A neutral Si interstitial (Si_i) in Ge7Si5 (space group Pm) (supercell of 24 atoms, under germanium-rich conditions) was studied in MS-B86bl (remark: doubtful: it includes the strain energy of another functional's geometry), where its defect formation enthalpy ΔHf equals 3.88 eV.
Within OFR2, Ba2O8Zr3 (space group C2/m) is found to have a me* of 1.37 m0.
Within HSEsol, a (010)-oriented CP2Sc4 surface (space group Pbam) (15.5 Å thin film) is found to have a work function Φ of 2.72 eV.
Within DFT (r2SCAN), Ba3In4Sr2 (space group P-3m1) is found to have an electronic DOS in a window of about ±0.4 eV centered on the Fermi energy of 0.718 states/eV per atom.
Rh5V4 (space group I4/mmm) was studied in DFT (PBEsol) (remark: without LO-TO splitting), where its highest Γ-point phonon frequency equals 291 cm-1.
Experimentally, AsSU (P4/nmm) has a volume of 20.41 Å³/atom (diffraction). AsSU (space group P4/nmm) was studied in DFT (PBEsol), where its atomic volume equals 19.1 Å³ per atom.
Nb2V3W3 (space group Cmmm) was studied in DFT (r2SCAN), where its electronic DOS in a window of about ±0.4 eV centered on the Fermi energy equals 1.054 states/eV per atom, its GH equals 48.08 GPa, its E_Hill equals 134.8 GPa, its energy relative to the composition-weighted average of V5W3 and Nb5W3 in their Cmmm forms equals 41.00 meV/atom, its ν (Hill average) equals 0.402 and its longitudinal acoustic velocity (polycrystalline average) equals 4.941 km/s.
P substituting for As (4-fold site) in La2MnIr4As3 (space group P-4m2) (1 in 9) was studied in DFT (PBEsol) (remark: not the ground state), where its electronic DOS in a window of about ±0.4 eV centered on the Fermi energy equals 0.549 states/eV per atom, its spin polarisation in the vicinity of the Fermi level equals 6.70 %, its cell spin magnetic moment equals 5.661 Bohr magnetons and its maximum spin magnetic moment on a single atom equals 2.036 Bohr magnetons.
Experimentally, TiGe2 (Fddd) has a volume of 15.97 Å³/atom (diffraction). Within DFT (LDA), C54 TiGe2 (space group Fddd) is found to have an atomic volume of 15.1 Å³ per atom.
Within DFT (r2SCAN), the (11-20) surface of theta-TaN (space group P-6m2) (4.4 Å film) is found to have an electronic DOS in a window of about ±0.2 eV centered on the Fermi energy of 1.024 states/eV per atom.
Within hybrid DFT (HSE06), FeAlGe (space group P4/nmm) (remark: doubtful: it includes the strain energy of another functional's geometry) is found to have a formation energy of 0.13 eV per atom.
Within r2SCAN+D3(BJ), a neutral F vacancy in Cs2NaWF6 (space group Fm-3m) (30-atom cell) (remark: doubtful: the average over energy may be far from the value at the Fermi level itself, and can even change the other way) is found to have an electronic DOS in a window of about ±0.4 eV centered on the Fermi energy of 0.802 states/eV per atom.
A neutral Pb-on-Te antisite in Pb4SSe2Te (space group P2/m) (32-atom cell, from the pure elements) was studied in DFT (LDA) (remark: doubtful), where its defect formation enthalpy ΔHf equals 2.09 eV.
In experiments on undoped Pb3O4 (red lead, P42/mbc), the band gap is 2.14 eV. Substitutional Lu on the Pb site (Lu_Pb) (3-fold site) in Pb3O4 (lead tetroxide) (space group P42/mbc) (1-in-12 replacement) was studied in BEEF-vdW, where its theoretical max. energy gap near EF equals 1.295 eV and its theoretical HOMO-LUMO gap equals 0.000 eV.
The (0001) surface of Fe2Co3 (space group R-3m) (4.0 Å film) was studied in DFT (PBEsol), where its net spin moment equals 2.19 μB per atom.
Within DFT (r2SCAN), Cu2MoTi3 (space group P4/mmm) is found to have an electronic DOS in a window of about ±0.4 eV centered on the Fermi energy of 1.071 states/eV per atom, a GH of 41.63 GPa, an E_Hill of 114.2 GPa, an elastic tensor component C11 of 214.8 GPa, an elastic tensor component C12 of 128.5 GPa and an elastic tensor component C13 of 122.5 GPa.
antiperovskite OSnSr3 (space group Pm-3m) was studied in OFR2, where its formation energy equals -1.61 eV per atom.
A (110) film of CoMn2Zn (approx. thickness 8 Å, Ge instead of the outermost Zn) was studied in DFT (r2SCAN) (remark: doubtful), where its work function Φ equals 4.56 eV.
Within DFT (r2SCAN), AlGaS2Se (space group Cm) is found to have an atomic volume of 23.1 Å³ per atom.
Within hybrid DFT (HSE06), a (100)-oriented KNa2O4V surface (space group I-42m) (14.3 Å thin film) is found to have an electron affinity χ of 2.04 eV.
a (11-20)-oriented CuGaZr surface (space group P-6m2) (8.3 Å thin film) was studied in HISS (remark: doubtful: the cells may differ in a second way, such as a distortion that only some of them made, so their differences needn't come from the stated change), where its electronic DOS in a window of about ±0.2 eV centered on the Fermi energy equals 0.611 states/eV per atom.
Within hybrid DFT (HSE06), substitutional O on the N site (O_N) in N2PZr4 (space group Cmcm) (1-in-8 replacement) is found to have an electronic DOS in a window of about ±0.4 eV centered on the Fermi energy of 0.372 states/eV per atom.
Within DFT (PBEsol), GaHf3Sb2Zr3 (space group P-62m) is found to have an atomic volume of 20.9 Å³ per atom.
Within WC, a (110)-oriented Ag3Cu surface (space group P4/mmm) (8.0 Å thin film) is found to have a work function Φ of 4.14 eV.
Lu substituting for La in LaY2AlO6 (space group Pmn21) (1 in 4) was studied in AM05 (remark: doubtful: it includes the strain energy of another functional's geometry), where its ΔE_sub equals -0.46 eV.
Within vdW-DF3-opt2, a (110) film of LaPt (approx. thickness 13 Å, Sc instead of the outermost La) is found to have an electronic DOS in a window of about ±0.2 eV centered on the Fermi energy of 0.588 states/eV per atom.
Within DFT (r2SCAN), a neutral Ga-site vacancy (V_Ga) (site 3 of 4) in Al2As7Ga4In (space group R3m) (42 atoms per supercell) is found to have a mean radial displacement of the defect's first coordination shell (positive outward) of -0.190 Å and a max. displacement of host atoms of 0.257 Å.
a (110)-oriented AlLaMgY surface (space group F-43m) (10.6 Å thin film) was studied in MACE-MPA-0 (machine-learned potential), where its surface energy γ equals 0.86 J m-2.
Ga5N2P2As (space group Imm2) was studied in GAM (remark: doubtful: it includes the strain energy of another functional's geometry), where its formation energy equals -0.09 eV per atom.
a (11-20)-oriented AsCuSr surface (space group P63/mmc) (4.2 Å thin film) was studied in hybrid DFT (HSE06), where its theoretical energy band gap equals 1.55 eV.
Within DFT (r2SCAN), the (100) surface of TiAgAl2 (space group I-4m2) (9.7 Å film) is found to have a surface energy γ of 1.73 J m-2.
a (11-20)-oriented GeMoRu surface (space group P-6m2) (4.2 Å thin film) was studied in rev-vdW-DF2, where its work function Φ equals 4.70 eV.